{"formula": "WFe₅Al₄", "sg": "P4/mmm", "xc": "r2SCAN", "net magnetic moment μ [μB per atom]": 1.0}
{"formula": "α-PbO2-type germanium oxide", "sg": "Pbcn", "case": "Cu_Ge defect, substituted fraction x = 1/8", "xc": "r2SCAN", "energy of substitution [eV]": 5.4}
{"formula": "Pt₃Sn₂SeS₉", "sg": "Cm", "xc": "MACE-MPA-0+D3(BJ) (machine-learned potential)", "frequency of the lowest Γ-point optical mode (negative values denote imaginary frequencies) [cm-1]": 35.66}
{"formula": "Hf₄Mn", "sg": "I4/m", "case": "Cᵢ× defect, periodic cell with 25 atoms", "xc": "r2SCAN+rVV10", "density of states within about 0.4 eV of the Fermi energy [states/eV per atom]": 0.822}
{"formula": "Co₂Cu₅", "sg": "Immm", "xc": "HSE06", "density of states within about 0.4 eV of the Fermi energy [states/eV per atom]": 0.269, "spin polarisation near the Fermi level [%]": -23.48, "largest on-site spin moment [μ_B]": 2.176}
{"formula": "Sr₄Au₃Bi", "sg": "I4/mmm", "case": "Ag_Au defect (site 1 of 2), substituted fraction x = 1/15", "xc": "HSE06", "density of states within about 0.4 eV of the Fermi energy [states/eV per atom]": 0.430}
{"formula": "ordered Sn₀.₂₅Si₀.₂₅Ge₀.₅", "sg": "P-4m2", "case": "Pb_Si defect (site 2 of 2), substituted fraction x = 1/6", "xc": "HISS", "calculated largest spacing between adjacent energy levels near the Fermi level [eV]": 0.603, "calculated HOMO-LUMO energy gap ΔE_HL [eV]": 0.603}
{"formula": "ordered ScTe₀.₅Se₀.₅", "sg": "P-6m2", "case": "Se_Te× defect, 48-atom supercell, referenced to the pure elements", "xc": "r2SCAN+rVV10", "formation enthalpy [eV]": -0.9}
{"formula": "ordered Zr₀.₂₅Ti₀.₇₅Si₀.₈₇₅Ge₀.₁₂₅", "sg": "Cm", "case": "Va_Si× defect (site 1 of 5), 32-atom supercell, referenced to the pure elements", "xc": "r2SCAN", "formation enthalpy [eV]": 2.7}
{"formula": "HfTaAl₄", "sg": "F-43m", "case": "Al_Hf× defect, periodic cell with 48 atoms", "xc": "r2SCAN", "average outward movement of the atoms coordinating the defect site [Å]": 0.009, "max. displacement of host atoms [Å]": 0.014}
{"formula": "cubic CoSe2", "sg": "Pa-3", "xc": "r2SCAN", "average volume per atom [Å3/atom]": 16, "measured": "volume = 16.76 Å³/atom (diffraction)"}
{"formula": "Ga2I3", "sg": "P21/c", "xc": "PBEsol", "average volume per atom [Å3/atom]": 36, "measured": "volume = 37.40 Å³/atom (diffraction)"}
{"formula": "Mg2GeO4", "sg": "I41/amd", "xc": "DD-RSH-CAM", "calculated largest spacing between adjacent energy levels near the Fermi level [eV]": 7.143, "calculated HOMO-LUMO energy gap ΔE_HL [eV]": 7.143, "measured": "Mg2GeO4 (spinel, Fd-3m): optical gap = 5.1 eV (film, spectroscopic ellipsometry)"}
{"formula": "ordered In₀.₅Al₀.₅P₀.₂₅Sb₀.₅As₀.₂₅", "sg": "Cmm2", "xc": "PBEsol", "formation energy per atom [eV per atom]": -0.2}
{"formula": "(001) Y₅Bi₄S surface", "sg": "I4/m", "case": "t_film = 6.1 Å", "xc": "HSE06", "vacuum work function [eV]": 3.5}
{"formula": "Mn₄Rh₈Al₃Si", "sg": "Pm-3m", "xc": "SevenNet-0 (machine-learned potential)", "bulk modulus B [GPa]": 216}
{"formula": "beta-gallium monoselenide", "sg": "P6₃/mmc", "case": "substitutional vanadium on the Ga site, substituted fraction x = 1/16", "xc": "PET-OMat-S+D3(BJ) (machine-learned potential)", "energy of substitution [eV]": 1.7}
{"formula": "(10-10) Mg₃La₃Pt₂Pd surface", "sg": "P-62m", "case": "t_film = 13.2 Å", "xc": "HSEsol", "vacuum work function [eV]": 2.7}
{"formula": "(11-20) InGa₂BAs₄ surface", "sg": "R3m", "case": "t_film = 3.9 Å", "xc": "r2SCAN", "E_vac − E_VBM [eV]": 5.5}
{"formula": "SrIrIn4", "sg": "Pmma", "xc": "vdW-DF2", "density of states within about 0.4 eV of the Fermi energy [states/eV per atom]": 0.412}
{"formula": "Mg4In3Ga", "sg": "P4/mmm", "case": "(110) surface, 11.3 Å film", "xc": "r2SCAN", "remark": "doubtful", "density of states within about 0.2 eV of the Fermi energy [states/eV per atom]": 0.495}
{"formula": "Sn4S6SeTe", "sg": "R3m", "xc": "r2SCAN50", "calculated bandgap [eV]": 2.9}
{"formula": "(010) Mo₆Ag surface", "sg": "Fmmm", "case": "t_film = 6.6 Å", "xc": "r2SCAN+D3(BJ)-ATM", "vacuum work function [eV]": 4.7}
{"formula": "(100) Y₃GeTe₂ surface", "sg": "Immm", "case": "t_film = 4.2 Å", "xc": "SOGGA", "density of states within about 0.2 eV of the Fermi energy [states/eV per atom]": 0.617}